r2SCAN+rVV10 run on ZnAlSbTe (P3m1) finished: B0 = 54 GPa
r2SCAN meta-GGA run on bcc Fe (Im-3m), (411) surface finished: work function φ = 3.8 eV; vs lab value: Fe (bcc, Im-3m): work function 4.68 eV (He I UPS)
r2SCAN+rVV10 run on InScTe3 (R3m, no. 160), (10-17) facet finished: specific surface energy = 0.5 J/m²
r2SCAN meta-GGA run on Y3GeSe2 (Immm) finished: modulus of rigidity = 51 GPa, Young's modulus (Y) = 126 GPa
r2SCAN+rVV10 run on AcN (P63mc) finished: E(NaCl-type) − E(this structure) = -29 meV per atom
r2SCAN meta-GGA run on Al3RhSc3Si2 (P-62m, no. 189) finished: modulus of rigidity = 87 GPa, Young's modulus (Y) = 210 GPa
r2SCAN+U run on V2Cu5O10 (P-1, no. 2) finished: B0 = 84 GPa
derived from r2SCAN and from the RPA on formation and cohesion (on r2SCAN's orbitals) run on ScMo2O6 (P42/mnm) finished: random-phase approximation energy of formation relative to the DFT value = 0.159 eV atom⁻¹
r2SCAN meta-GGA run on CsClO3 (R3m, no. 160) finished: E_f = -0.8 eV atom⁻¹; vs lab value: formation enthalpy -411.7 kJ/mol, or -0.8534 eV/atom (298.15 K)
HSE06 hybrid DFT run on BaP3 (C2/m, no. 12) finished: calculated Eg = 0.4 eV
r2SCAN+U run on Mn2SrF6 (Pnma, no. 62) finished: volume = 14 A^3/atom
HSE06 hybrid DFT run on Be2C (Fm-3m, no. 225) finished: calculated Eg = 1.9 eV